{"formula": "NiMgO₂", "sg": "#123", "xc": "DFT-PBEsol", "remark": "doubtful", "formation energy [eV per atom]": -1.66}
{"formula": "Pd₁₂Mn₃Mo", "sg": "#123", "case": "external pressure of 1.5 GPa", "xc": "DFT-r2SCAN", "magnetic moment [μB per atom]": 0.91}
{"formula": "Fe₂Se₃O₁₂", "sg": "#14", "xc": "r2SCAN+rVV10", "remark": "not the ground state", "magnetic moment [μB per atom]": 0.59}
{"formula": "Al₂TaTi₃C₂", "sg": "#156", "case": "-0.75% isotropic strain within the (101̄0) plane", "xc": "DFT-PBEsol", "calculated band gap [eV]": 0.00}
{"formula": "MgGaInO₄", "sg": "#160", "xc": "optB88-vdW", "volume [Å³ per atom]": 12.2}
{"formula": "GaB₂As₃", "sg": "#186", "case": "+1% isotropic strain within the (0001) plane", "xc": "LAK", "calculated band gap [eV]": 0.49}
{"formula": "In", "sg": "Pm-3n", "xc": "DFT-PBEsol", "density of states within about 0.2 eV of the Fermi level [states/eV per atom]": 0.512}
{"formula": "Co₂YSb₂", "sg": "#139", "xc": "r2SCAN-L", "density of states within about 0.2 eV of the Fermi level [states/eV per atom]": 0.400, "spin polarisation near the Fermi level [%]": 0.61, "largest spin moment on one atom [μB]": 0.807}
{"formula": "Hf₂Si₂CGe₃", "sg": "#35", "xc": "DFT-r2SCAN", "density [g/cm³]": 7.249, "mean distance to the nearest neighbour [Å]": 2.204, "lattice constant a [Å]": 5.468, "lattice constant b [Å]": 8.369, "lattice constant c [Å]": 6.438, "mean distance from the Hf site to its 4 nearest neighbours [Å]": 2.625}
{"formula": "Ga₂YAg₃Se₆", "sg": "#82", "xc": "DFT-r2SCAN", "hole mass (harmonic mean over directions) [m_e]": 1.652}
{"formula": "In₃B₂Sb₅", "sg": "#12", "xc": "DFT-PBEsol", "volume [Å³ per atom]": 23.6}
{"formula": "PtCo", "sg": "#164", "xc": "PBEsol+DMFT", "largest lasting moment of a d shell in the paramagnet [μB]": 1.223, "largest instantaneous moment of a d shell [μB]": 1.775, "mass enhancement of the quasiparticles": 2.631}
{"formula": "WZnN₂", "sg": "#194", "xc": "DFT-r2SCAN", "hole mass (harmonic mean over directions) [m_e]": 0.647, "shear modulus (Hill average) [GPa]": 126.3, "Young's modulus (Hill average) [GPa]": 330.8, "elastic constant C11 [GPa]": 582.2, "elastic constant C12 [GPa]": 209.8}
{"formula": "Cd5S2SeTe2", "sg": "I4mm", "case": "at 2 GPa", "xc": "DFT-PBEsol", "density of states within about 0.2 eV of the Fermi level [states/eV per atom]": 0.194}
{"formula": "TeAsI", "sg": "#12", "xc": "DFT (LDA)", "electron effective mass [electron masses]": 0.23}
{"formula": "Hf6MoCo5", "sg": "Immm", "xc": "DFT-PBEsol", "calculated band gap [eV]": 0.00}
{"formula": "Hf2NbTe6", "sg": "C2/m", "xc": "r2SCAN+D3(BJ)", "bulk modulus [GPa]": 28}
{"formula": "B6PBi3Sb2", "sg": "P3m1", "xc": "PET-OMat-S (machine-learned potential)", "remark": "without LO-TO splitting", "highest zone-center phonon [cm⁻¹]": 723}
{"formula": "Mg3S2Se", "sg": "Cm", "xc": "WC", "remark": "doubtful: it includes the strain energy of another functional's geometry", "formation energy [eV per atom]": -1.36}
{"formula": "NiCu₄Si₂S₇", "sg": "#5", "experimental value": "volume 17.69 Å³/atom (diffraction)", "xc": "DFT-PBEsol", "volume [Å³ per atom]": 17.0}
{"formula": "Sn₂H₂Cl₄", "sg": "#14", "xc": "rVV10", "volume [Å³ per atom]": 24.5}
{"formula": "AuRbF₆", "sg": "#148", "case": "+0.5% isotropic strain within the (0001) plane", "xc": "DD-RSH-CAM", "calculated band gap [eV]": 8.60}
{"formula": "CoPtPdCu", "sg": "F-43m", "xc": "HSE12s", "density of states within about 0.2 eV of the Fermi level [states/eV per atom]": 0.511, "spin polarisation near the Fermi level [%]": -67.47, "largest spin moment on one atom [μB]": 2.375}
{"formula": "Zr₂Al₂BaO₈", "sg": "#147", "xc": "DFT-PBEsol", "lowest optical phonon at the zone centre (negative if imaginary) [cm⁻¹]": 64.12, "mean electronic relative permittivity": 3.007, "long-wavelength refractive index (mean over directions)": 1.734, "birefringence (extraordinary less ordinary index)": 0.014}
{"formula": "AlIn₅P₃Sb₃", "sg": "#156", "xc": "HSEsol", "calculated band gap [eV]": 0.00}
{"formula": "Ru4PtNi", "sg": "Pm", "case": "Pm order", "xc": "DFT-HSE06", "density of states within about 0.4 eV of the Fermi level [states/eV per atom]": 0.801}
{"formula": "Ba3Ge2Si2", "sg": "Immm", "case": "+2.25% biaxial strain in the (001) plane, other dimensions held", "xc": "DFT-r2SCAN", "mean distance to the nearest neighbour [Å]": 2.914, "shortest distance from Ge to its first shell of neighbours [Å]": 2.530, "longest distance from Ge to its first shell of neighbours [Å]": 2.530}
{"formula": "Sc₄PAsBi₂", "sg": "#10", "case": "-1% isotropic strain within the (010) plane", "xc": "MACE-MPA-0 (machine-learned potential)", "energy relative to the unstrained cell [meV/atom]": 1.983, "mean in-plane stress, positive in tension [GPa]": -1.400}
{"formula": "CuCd₆", "sg": "#148", "xc": "DFT-HSE06", "density of states within about 0.2 eV of the Fermi level [states/eV per atom]": 0.288}
{"formula": "VNbBr₆", "sg": "#162", "xc": "r2SCAN+SOC", "largest spin moment on one atom [μB]": 2.419, "largest orbital moment on one atom, in size [μB]": 0.012}
{"formula": "Cu₃AlPt₂TaTi", "sg": "#25", "case": "-2% isotropic strain within the (001) plane", "xc": "BLYP", "density of states within about 0.2 eV of the Fermi level [states/eV per atom]": 0.646}
{"formula": "NpTe₂", "sg": "#129", "xc": "DFT (LDA)", "density of states within about 0.2 eV of the Fermi level [states/eV per atom]": 2.971, "spin polarisation near the Fermi level [%]": 93.77, "largest spin moment on one atom [μB]": 3.757}